Calculated properties

crystal & space group & system & method & remark & electron affinity [eV] & measured \\
\hline
tiemannite (HgSe) & - & (110) surface plane, 4.3 Å thick film & r2SCAN & - & 4.18 & - \\
(010)-oriented TaAlLi$_4$O$_6$ surface & Amm2 & 10.3 Å thick film & PBEsol & - & 1.89 & - \\
Nb$_2$O$_5$ & - & neutral O monovacancy (site 1 of 5) in a sheet, 28-atom supercell & HSE06 & - & 6.24 & - \\
(100)-oriented Ta$_2$O$_5$ surface & Cmmm & 5.8 Å thick film & r2SCAN & - & 3.58 & Ta2O5 (phase not stated): electron affinity 3.3 eV \\
Cd2SSe & R3m & (11-20) surface, 8.6 Å film & LDA & - & 4.74 & - \\
Al2NP & R3m & (11-20) surface, 10.3 Å film & PBE & - & 4.07 & - \\
GeSiC2 & R3m & (11-20) surface, 4.7 Å film, hydrogen-capped & BLYP+D3 & - & 1.66 & - \\
(100)-oriented AlLaO$_3$ surface & I4/mcm & 10.8 Å thick film & PW91 & - & 2.45 & - \\
(100)-oriented orthorhombic MgGeN$_2$ surface & - & 13.8 Å thick film & PW91 & - & 3.18 & - \\
PtMnS$_4$ & - & 2D sheet & HSEsol & doubtful: the step to a band edge, which was taken from another method's bands, may not hold here & 5.62 & - \\
(010)-oriented Al$_2$InAs$_2$Sb surface & Imm2 & 4.2 Å thick film & PBEsol & - & 3.79 & - \\
rock-salt SnSe & Fm-3m & (110) surface, 8.4 Å film & PBE & - & 3.83 & SnSe (orthorhombic (GeS-type, Pnma)): electron affinity 4.03 eV ((100) face, photoemission plus optical absorption) \\
(010)-oriented Na$_3$PN$_2$O$_6$ surface & Imm2 & 10.5 Å thick film & r2SCAN & - & 2.80 & - \\
(010)-oriented double perovskite TiLa$_2$MgO$_6$ surface & - & 11.1 Å thick film & PBE & - & 2.75 & - \\
CdCl$_2$ & R$\bar{3}$m & 2D sheet, 2-layer & LDA & - & 4.03 & - \\
(100)-oriented GaIn$_2$P$_3$ surface & I$\bar{4}$m2 & 10.1 Å thick film & PBEsol+D3(BJ) & - & 4.14 & - \\
(11$\bar{2}$0)-oriented Mg$_2$STe surface & P3m1 & 8.6 Å thick film & PBEsol & - & 3.30 & - \\
(11$\bar{2}$0)-oriented Al$_2$InP$_2$As surface & P3m1 & 8.0 Å thick film & RPBE & - & 4.03 & - \\
InP & - & (110)-oriented film, ca. 8 Å thick, outermost phosphorus exchanged for arsenic & HSE06 & - & 3.61 & - \\
(11$\bar{2}$0)-oriented AlYO$_3$ surface & R$\bar{3}$c & 10.6 Å thick film & PBE0@PBE & - & 1.75 & - \\
(11$\bar{2}$0)-oriented HgCdS$_2$ surface & P3m1 & 6.2 Å thick film & HSE06 & - & 3.86 & - \\
(11$\bar{2}$0)-oriented NbTaLi$_2$O$_6$ surface & R$\bar{3}$ & 5.2 Å thick film & PBE & doubtful: the cells may differ in a second way, such as a distortion that only some of them made, so their differences needn't come from the stated change & 3.02 & - \\
(11$\bar{2}$0)-oriented CuPt-ordered AlGaAs$_2$ surface & R3m & 12.0 Å thick film & HSE06@PBE & - & 3.94 & - \\
Mg2CdHg2S5 & I-4m2 & (100) surface, 6.1 Å film & HSEsol & doubtful: the cells may differ in a second way, such as a distortion that only some of them made, so their differences needn't come from the stated change & 3.89 & - \\
(010)-oriented In$_2$YN$_3$ surface & Immm & 7.2 Å thick film & PBE+rVV10L & - & 3.71 & - \\
SiGe3H & - & sheet, with Cl for the outermost H & vdW-DF & - & 5.41 & - \\
ZrSiN$_2$F$_2$ & - & (010)-oriented film, with a thickness of about 7 Å, orientation given in the ordered crystal's own axes & PBEsol & - & 3.24 & - \\
(100)-oriented SnPb$_2$Se$_3$ surface & I4/mmm & 4.3 Å thick film & PBEsol & - & 3.56 & - \\
(11$\bar{2}$0)-oriented Al$_2$GaP$_2$As surface & P3m1 & 5.9 Å thick film & PBEsol & - & 5.15 & - \\
Al5InAs6 & Cm & (010) surface, 12.2 Å film & PBE & - & 4.28 & - \\
In2CTe & R3m & (11-20) surface, 8.0 Å film & PBE & - & 4.21 & - \\
(11$\bar{2}$0)-oriented GaInAs$_2$ surface & P3m1 & 10.4 Å thick film & r2SCAN+rVV10 & - & 3.98 & - \\